DFT results

| crystal | space group | case | theory | remark | electron affinity (EA) [eV] | measured |
|---|---|---|---|---|---|---|
| rubidium bromide (RbBr) | - | (001) surface slab, ca. 10 Å thick, outermost rubidium exchanged for silver | DFT-PBEsol | - | 5.5 | - |
| Ga3Te2Se | - | isolated sheet | DFT-PBEsol | - | 3.6 | - |
| rock-salt LiCl (001) | - | film 10.1 angstroms in thickness | revTPSS | - | 0.9 | - |
| Hf2N2ClBr | R3m | sheet, 1 layer | r²SCAN+rVV10 | doubtful | 4.2 | - |
| tetragonal HfO2 (100) | - | film 10.7 angstroms in thickness | HSE06@PBE | - | 1.4 | HfO2 (phase not stated): electron affinity = 2.5 eV |
| indium gallium selenide (In5GaSe6) | - | isolated sheet | DFT (r2SCAN) | doubtful | 4.3 | - |
| bismuth antimonide (BiSb3) | R3m | (11-20) surface, film 8.7 angstroms in thickness | DFT-PBE | - | 4.0 | - |
| HgSO4 | - | Ga substituting for Hg in a sheet, site fraction 1/4 | HSE06@PBE | doubtful | 5.6 | - |
| 4H-PbI2 | - | isolated sheet, layer number N = 1 | PBE+D3(BJ) | - | 3.7 | - |
| Sn2Ge4Se3Te3 (010) | Cm | film 12.5 angstroms in thickness | DFT (r2SCAN) | - | 4.0 | - |
| chalcopyrite-type ZnGeP2 (110) | - | film 7.7 angstroms in thickness | PBE0@PBE | - | 4.1 | ZnGeP2 (I-42d): electron affinity = 3.5 eV |
| Ge2PBr | Pmn2_1 | isolated sheet, 2-layer | DFT (r2SCAN) | - | 4.3 | - |
| BaFe2P2O8 | P-1 | (100) surface, 12.1 Å film | DFT-PBE | - | 4.5 | - |
| tetragonal BiOBr | P4/nmm | isolated sheet, layer number N = 1 | DFT (r2SCAN) | - | 4.7 | - |
| Ga4TeSeS2 | - | neutral S vacancy (site 1 of 2) in a sheet, 32-atom cell | hybrid DFT (HSE06) | doubtful | 4.4 | - |
| Ga2AlAs3 | Imm2 | (010) surface, 18.3 Å film | revTPSS | - | 4.2 | - |
| α-SnO | P4/nmm | sheet, 2 layers | PBE+D3 | - | 3.5 | SnO (P4/nmm): electron affinity = 3.8 eV (printed film about 4 nm thick, UPS) |
| cesium strontium bismuth antimonide (Cs5Sr2BiSb2) | I4mm | (100) surface, film 12.0 angstroms in thickness | DFT-PBE | - | 2.0 | - |
| wurtzite AlP | P63mc | (10-10) surface, 16.6 Å film | PBE+D3 | - | 3.9 | - |
| silver lithium sulfide (AgLiS) | Cmcm | (100) surface, film 9.0 angstroms in thickness | PBE+D3 | - | 3.0 | - |
| Re3Se4Cl | P-1 | isolated sheet, 2-layer | r²SCAN+rVV10 | - | 5.3 | - |
| Sc2Ge2S5 | P-3m1 | isolated sheet, layer number N = 1 | rev-vdW-DF2 | - | 5.2 | - |
| BiSb3Se2Te4 | - | sheet | TPSS | - | 4.4 | - |
| titanium tin sulfide (TiSnS4) | Imma | (110) surface, film 7.5 angstroms in thickness | hybrid DFT (HSE06) | - | 5.2 | - |
| 2H-WS2 | P63/mmc | sheet, 2 layers | HSE06@PBE | - | 3.6 | WS2 (R3m): electron affinity = 3.62 eV (film, 1 layer, inverse photoemission with UPS) |
| CsCl-type AuCs (110) | - | film 6.2 angstroms in thickness | HSE06@PBE | - | 1.9 | AuCs (Pm-3m): electron affinity = 1.4 eV |
| laurionite-type HPbOBr (100) | - | film 7.3 angstroms in thickness | HSE06@PBE | - | 3.4 | - |
| magnesium indium aluminum oxide (MgInAlO4) | R3m | (11-20) surface, film 8.2 angstroms in thickness | DFT-PBEsol | - | 3.9 | - |
| magnesium zinc oxide (MgZnO2) | Pmn2_1 | (100) surface, film 8.2 angstroms in thickness | HSE06@PBE | - | 3.3 | - |
| gallium tantalum carbide (GaTaC2) | R3m | (11-20) surface, film 5.2 angstroms in thickness | PBE0@PBE | - | 3.2 | - |
| phenacite-type Ge3N4 (0001) | - | film 7.7 angstroms in thickness | DFT-PBEsol | - | 5.1 | - |
| Y2O3 | Pccn | (010) surface, 18.2 Å film | rSCAN | - | 1.6 | Y2O3 (Ia-3): electron affinity = 1.84 eV |